First-principles data

* GdMn4Cu3O12 (space group Im-3), neutral Mn-on-Cu antisite, 40-atom cell, from the pure elements: r2SCAN (remark: doubtful) E_form -2.9 eV
* C2Hf3Si (space group #194): PET-MAD-S 1.6 (machine-learned potential) elastic stiffness constant C44 135.0 GPa, Poisson's ratio (Voigt–Reuss–Hill average) 0.243
* U2N3 (uranium nitride) (space group #164), zirconium incorporated on the uranium sublattice (Zr_U), 1 in 12: PBEsol+SOC density of states N(E) averaged over approximately E_F ± 0.4 eV 1.209 states/eV per atom, total spin moment per cell 12.64 Bohr magnetons, maximum local spin moment 1.189 Bohr magnetons, magnitude of the largest atomic orbital magnetic moment 1.258 Bohr magnetons
* Mg3SeTe2(010) slab (space group #9), 13.3 Å film: HSE06 calculated band gap 3.3 eV
* CaAl2Si2-type As2BaMg2(11-20) slab (space group #164), 8.9 Å film: HSE12s+SOC (remark: doubtful: it includes the strain energy of another functional's geometry) surface formation energy 0.7 J/m^2
* GaIn3SSe3 (space group #160), neutral sulfur antisite on the selenium site (S_Se) (site 3 of 3), 32-atom cell: HSE06+D3(BJ) calculated widest band gap in the vicinity of the Fermi level 1.310 eV, calculated electronic gap between occupied and empty levels 1.310 eV
* intermetallic Mg2Pd2In3(110) slab (space group #12), 7.8 Å film: r2SCAN+SOC (remark: doubtful: the cells may differ in a second way, such as a distortion that only some of them made, so their differences needn't come from the stated change) workfunction 3.8 eV
* ordered Sn0.125Ge0.8125Si0.0625 (space group #8), neutral tin interstitial (Sn_i), 32-atom cell, from the pure elements: SOGGA (remark: doubtful: it includes the strain energy of another functional's geometry) E_form 2.6 eV
* YSc6Se8 (space group I4/mmm), S substituting for Se (6-fold site), 1 in 16: PBEsol density of states N(E) averaged over approximately E_F ± 0.4 eV 0.441 states/eV per atom
* Sc2CoIn (space group P4/mmm): PBEsol+DMFT long-time d-shell moment in the paramagnet (maximum over sites) 0.567 Bohr magnetons, maximum equal-time d-shell moment 1.505 Bohr magnetons, ratio of the quasiparticle effective mass to the band mass 1.727
* Rb4NiO4 (space group C2/m), (010) surface, 6.3 Å film: HISS (remark: doubtful: this k-mesh is coarse for a metal) VBM depth below vacuum 2.6 eV
* LiCaN (lithium calcium nitride) (space group #131), neutral hydrogen interstitial defect (H_i), 24-atom cell: r2SCAN (remark: doubtful) total spin moment per cell 0.111 Bohr magnetons, maximum local spin moment 0.003 Bohr magnetons
* HfCoSi (hafnium cobalt silicide) (space group #62), (001) surface plane, 7.0 Å film: HSE06 density of states N(E) averaged over approximately E_F ± 0.2 eV 0.728 states/eV per atom
* A15 Cr3Ge: HSE03 density of states N(E) averaged over approximately E_F ± 0.4 eV 0.572 states/eV per atom
* KScRu2O6 (potassium scandium ruthenium oxide) (space group #44): BEEF-vdW net magnetic moment μ 0.4 Bohr magnetons per atom
* CsFrKNbO4 (space group #82): HSE06 conduction-band effective mass 0.48 m₀
* Zn4HfSnO8 (space group P2/m), neutral O vacancy (next to 2 Hf and 2 Zn), 28-atom cell, from the pure elements: PBEsol E_form 5.2 eV
* Zr2CuZn6 (space group P-3m1), (0001) surface, 11.0 Å film: r2SCAN density of states N(E) averaged over approximately E_F ± 0.2 eV 0.808 states/eV per atom
* BaCuSi (space group P213), neutral Si-on-Cu antisite, 24-atom cell, from the pure elements: r2SCAN+SOC (remark: doubtful: it includes the strain energy of another functional's geometry) E_form -0.2 eV
* intermetallic FeNi6(10-11) slab (space group #148), 8.2 Å film: HISS (remark: doubtful: it includes the strain energy of another functional's geometry) surface formation energy 1.7 J/m^2
* ordered Mg2.5Zn0.5Ga2 (space group #123): r2SCAN average volume per atom 18 A^3/atom
* intermetallic ZrCoZn4 (space group #51), neutral vacancy on the zinc sublattice (V_Zn) (next to 2 Co), 24-atom cell, from the pure elements: MS-PBEl (remark: doubtful: it includes the strain energy of another functional's geometry) E_form 1.3 eV
* CdGa6N2P5 (space group #5), far pair: r2SCAN unit-cell parameter a 5.196 Å, cell parameter along the b axis 37.18 Å, c 5.197 Å, shortest Cd···Cd pair distance d_min 6.053 Å
* Ga3BN2P2 (space group P3m1), neutral B vacancy, 32-atom cell: r2SCAN (remark: doubtful: the result may have an error that comes from the set-up or the analysis) average outward displacement of the defect's nearest neighbors 0.212 Å
* beta-MgMoO4 (space group #12): PBEsol+SOC calculated widest band gap in the vicinity of the Fermi level 3.878 eV, calculated electronic gap between occupied and empty levels 3.878 eV; vs experimental value: band gap = 4.97 eV (single crystal, optical absorption edge)
* CaPtSi (calcium platinum silicide) (space group #62), (010) surface plane, 8.7 Å film: r2SCAN workfunction 3.4 eV
* Hf2Ta3Ge4 (space group P21/c), neutral Ge-on-Ta antisite (14-fold site), 36-atom cell: revTPSS density of states N(E) averaged over approximately E_F ± 0.4 eV 0.376 states/eV per atom
* cubic Li2S(110) slab, 4.0 Å film: r2SCAN (remark: doubtful) calculated band gap 4.0 eV
* GaAl2BP4 (space group P3m1), (11-20) surface, 3.7 Å film: HSE03 VBM depth below vacuum 5.6 eV
* Ti3NbCo8 (space group Cm), neutral Co vacancy (site 1 of 4), 36-atom cell: HSE06 density of states N(E) averaged over approximately E_F ± 0.4 eV 0.787 states/eV per atom
* Pd4Bi3 (space group I4/mmm): PBEsol elastic stiffness constant C33 162.7 GPa, elastic stiffness constant C44 26.60 GPa, Poisson's ratio (Voigt–Reuss–Hill average) 0.396, longitudinal sound speed in the polycrystalline material 3.476 km s⁻¹, polycrystalline transverse sound velocity 1.441 km s⁻¹, Debye temperature from elastic constants 180.2 K
* CdInGaSe2Te2 (space group C2): r2SCAN directional harmonic mean hole mass ⟨1/m_h*⟩⁻¹ 0.293 m₀